1. GaCuRhCa$_{2}$ in Imm2, #44: AM05 calculated VBM–CBM gap 0.0 eV
2. Cu$_{3}$Ta in I4/mmm, #139, with the lattice vectors of TaNi$_{3}$: DFT-PBEsol electronic density of states near the Fermi level (within about 0.2 eV) 0.637 states/eV per atom, Fermi-surface average of v$_{F}$ 3.598 10⁵ m/s
3. Mg4Rh3Ni in R-3m: BEEF-vdW formation enthalpy -0.4 eV per atom
4. Au$_{5}$Pt in C2/m, #12, under 4 GPa pressure: PET-MAD-S 1.6 (machine-learned potential) volume per atom 17 Å3/atom
5. Al$_{3}$In$_{3}$P$_{2}$Sb$_{4}$ in P3m1, #156: DFT-PBEsol C44 21.66 GPa, Poisson's ratio (Voigt–Reuss–Hill average) 0.291, empirically predicted hardness H$_{V}$ 3.987 GPa, longitudinal acoustic velocity (polycrystalline average) 4.366 km s⁻¹, transverse elastic wave velocity in the polycrystal 2.370 km s⁻¹, Debye temperature from elastic constants 257.2 K
6. Zr3C in C2/m: DFT-r2SCAN electronic density of states near the Fermi level (within about 0.4 eV) 0.788 states/eV per atom
7. HgCd$_{3}$MgSeTe$_{4}$ in Cm, #8: DFT-HSE06 mean interatomic distance between cadmium and its 4 nearest neighbouring atoms 2.808 Å, mean interatomic distance between magnesium and its 4 nearest neighbouring atoms 2.790 Å
8. TlLi$_{2}$SbO$_{4}$ in I$\bar{4}$2m, #121: MACE-MPA-0 (machine-learned potential) volume per atom 15 Å3/atom
9. Cu$_{3}$ZrS$_{4}$ in P$\bar{4}$3m, #215: DFT-HSE06 (remark: without LO-TO splitting) maximum zone-center phonon frequency (no LO-TO splitting) 417 1/cm
10. Cu3Au-type SnNi$_{3}$, -1.5% biaxial strain parallel to (001): DFT-HSE06 volume per atom 12 Å3/atom; vs experiment: unstrained SnNi3 (Pm-3m): volume 13.03 Å³/atom (diffraction)
11. Ga$_{2}$CuNiCo in P3m1, #156: DFT-HSE06 calculated VBM–CBM gap 0.0 eV
12. SrKSb in P4/nmm, #129: rVV10 calculated VBM–CBM gap 1.1 eV
13. AuZr$_{7}$ in P4/mmm, #123: DFT-r2SCAN electronic density of states near the Fermi level (within about 0.2 eV) 1.224 states/eV per atom
14. Ag$_{3}$Ga in Pm$\bar{3}$m, #221: rev-vdW-DF2 volume per atom 17 Å3/atom
15. Sn$_{2}$Pd in Fm$\bar{3}$m, #225, -3% uniaxial deformation along [001]: DFT-HSE06 (remark: doubtful) energy relative to the unstrained structure 3.048 meV per atom
16. Cd$_{4}$HgSeTe$_{4}$ in R3m, #160, +1.5% biaxial strain parallel to (0001): SevenNet-l3i5 (machine-learned potential) energy relative to the unstrained structure 3.139 meV per atom, direction-averaged in-plane stress σ$_{ip}$ (positive for tension) 0.935 GPa